DFT results

[hybrid DFT (HSE06)] melilite-type Ca2ZnGe2O7: calculated least direct gap = 4.92 eV, calculated band gap with spin-orbit coupling = 4.91 eV
[hybrid DFT (HSE06)] LuGaZrSn4O13 [C2/m]: calculated least direct gap = 3.66 eV, density = 6.63 g/cm³
[hybrid DFT (HSE06)] Ga10Se13 [R3]: calculated least direct gap = 2.44 eV, calculated band gap with spin-orbit coupling = 2.37 eV
[DFT (r2SCAN)] Sr2GeNbO6 [#225]: calculated least direct gap = 0.38 eV
[hybrid DFT (HSE06)] stibiotantalite (TaSbO4): calculated least direct gap = 4.19 eV, calculated band gap with spin-orbit coupling = 4.14 eV [measured: band gap 3.7 eV (powder, diffuse reflectance)]
[hybrid DFT (HSE06)] Cd2ZnSe3 [Imm2]: calculated least direct gap = 1.71 eV, calculated band gap with spin-orbit coupling = 1.59 eV [measured: Cd2ZnSe3 (alloy, P63mc): band gap 1.99 eV (295 K, photoluminescence)]
[hybrid DFT (HSE06)] BaCaMg4N4 [#164]: calculated least direct gap = 2.15 eV
[r2SCAN+U] GaCrMo2O8 [#35]: calculated least direct gap = 1.32 eV
[hybrid DFT (HSE06)] YTa3N6 [#11]: calculated least direct gap = 0.97 eV
[hybrid DFT (HSE06)] HgCd2Se3 [#9]: calculated least direct gap = 0.93 eV, calculated band gap with spin-orbit coupling = 0.81 eV
[hybrid DFT (HSE06)] HfNb4O8 [#194]: calculated least direct gap = 1.93 eV
[hybrid DFT (HSE06)] trigonal magnesium antimonide: calculated least direct gap = 1.78 eV, calculated band gap with spin-orbit coupling = 0.49 eV [measured: band gap 0.82 eV (α, 298 K)]
[DFT (r2SCAN)] LiCu6O8 [Pc]: calculated least direct gap = 0.21 eV
[hybrid DFT (HSE06)] Cd3ZnTe2Se2 [#31]: calculated least direct gap = 1.50 eV, calculated band gap with spin-orbit coupling = 1.32 eV
[hybrid DFT (HSE06)] NiGe2O6 [#136]: calculated least direct gap = 1.63 eV, calculated band gap with spin-orbit coupling = 1.62 eV
[hybrid DFT (HSE06)] LiSc2Ti2N5 [#86]: calculated least direct gap = 1.49 eV, density = 4.33 g/cm³
[hybrid DFT (HSE06)] KNaMgSnSe4 [#82]: calculated least direct gap = 2.92 eV
[hybrid DFT (HSE06)] CdCO2I2 [P21/c]: calculated least direct gap = 3.46 eV
[hybrid DFT (HSE06)] BeGaAlSiN4 [#82]: calculated least direct gap = 4.60 eV
[r2SCAN+U] BaTi4O6 [#123]: calculated least direct gap = 0.37 eV
[hybrid DFT (HSE06)] Heusler Ru2TaGa: calculated least direct gap = 0.76 eV
[DFT (r2SCAN)] Cu3Ta7O19 [P63/m]: calculated least direct gap = 1.54 eV
[hybrid DFT (HSE06)] lutetium oxyfluoride [#166]: calculated least direct gap = 7.01 eV, calculated band gap with spin-orbit coupling = 6.93 eV
[hybrid DFT (HSE06)] alpha-Sr2GeN2: calculated least direct gap = 0.33 eV, calculated band gap with spin-orbit coupling = 0.32 eV